First-principles data

1. ordered Nb3Mo0.75W0.25 [No. 139]: r2SCAN volume 17.3 Å³ per atom
2. CrTa2NbC4 [No. 160]: HSE12s density of states within about 0.4 eV of the Fermi level 0.216 states/eV per atom, spin polarisation near the Fermi level -11.31 %, largest spin moment on one atom 2.655 μB
3. ZrCoPt2, (100)-oriented film, approximately 8 Å in thickness, {110}-oriented in the parent tetragonal frame, nickel in place of the outermost cobalt: r2SCAN density of states within about 0.2 eV of the Fermi level 0.863 states/eV per atom, spin polarisation near the Fermi level -39.98 %, largest spin moment on one atom 1.886 μB
4. ordered CoGe0.625Si0.375 [No. 146], Si_{Ge}[0] (site 3 of 3), 32-site supercell, all Δμ = 0 relative to the elemental phases: r2SCAN+rVV10 formation energy -0.86 eV
5. MgTl2SiSe4 [I-42m], As substituting for Se, 1 in 16: r2SCAN lattice constant a 8.113 Å, lattice constant c 6.538 Å, mean distance from the doped site to its 2 nearest neighbours 2.528 Å, change in volume per atom -0.440 %
6. Rh2Ni2AsP [P4mm], Pt substituting for Rh (next to 1 P), 1 in 8: TM density of states within about 0.4 eV of the Fermi level 0.278 states/eV per atom
7. Hf3Co2Zn3 [No. 189]: PBEsol elastic constant C33 178.2 GPa, elastic constant C44 67.47 GPa, Poisson's ratio (Hill average) 0.340, longitudinal speed of sound in a polycrystal 4.276 km/s, transverse speed of sound in a polycrystal 2.103 km/s, elastic Debye temperature 280.6 K
8. ordered NiSe0.5S1.5 [No. 164], 2D slab, 1 ML: r2SCAN+D3(BJ) electron affinity 5.25 eV
9. Y4Ag2InGa [R-3m], (11-20) surface, 7.7 Å film: r2SCAN+D3(BJ)-ATM surface energy 1.21 J/m²
10. high-pressure delta-V2O5: PBEsol volume 10.2 Å³ per atom; vs lab value: V2O5 (Pmmn): volume 12.65 Å³/atom (diffraction)
11. HfNi5RuZn [No. 38]: r2SCAN transverse speed of sound in a polycrystal 2.185 km/s, elastic Debye temperature 317.7 K
12. Pd3Au2In2Sn [No. 160], (11-20)-oriented surface, film thickness 11.1 Å: GAM (remark: doubtful: the cells may differ in a second way, such as a distortion that only some of them made, so their differences needn't come from the stated change) density of states within about 0.2 eV of the Fermi level 0.365 states/eV per atom
13. Ti2MoCr3 [No. 123]: rev-vdW-DF2 computed band gap 0.00 eV
14. K2Y4Cu4Se9 [No. 12], V_{K}[0], 38-site supercell: LDA computed widest gap near the Fermi level 0.725 eV, computed gap between filled and empty levels 0.000 eV
15. Ba8Rh3Ag [No. 166], V_{Ba}[0] (next to 1 Ag and 2 Rh), 24-site supercell: r2SCAN density of states within about 0.4 eV of the Fermi level 0.657 states/eV per atom
16. Ti5Ni7 [No. 164], (10-10)-oriented surface, film thickness 12.4 Å: HISS work function 3.95 eV